Calculated properties

compound  space group  case  method  result  expt.
monoclinic TiMoS2Se2  Pm  neutral Ti on the Mo site (next to 5 S and 1 Se), 24-atom cell, chemical potentials of the pure elements  r2SCAN+rVV10  energy of formation -0.79 eV  -
Sc4SnC2Se  P-6m2  -  PET-MAD-S 1.6 (machine-learned potential)  average volume per atom 17.3 Å³/atom  -
CaPtAl  -  (100) film, about 7 Å thick  SOGGA  near-Fermi-level density of states (DOS, window half-width ≈ 0.2 eV) 0.701 states/eV per atom  -
orthorhombic B3Si  Imma  Tl on the Si site (site 1 of 2), 1 out of 16  r²SCAN  theoretical maximum gap around the Fermi energy 0.450 eV; theoretical gap between the highest occupied and lowest unoccupied levels 0.312 eV  undoped B3Si (Imma): band gap = 2.0 eV (diffuse reflectance)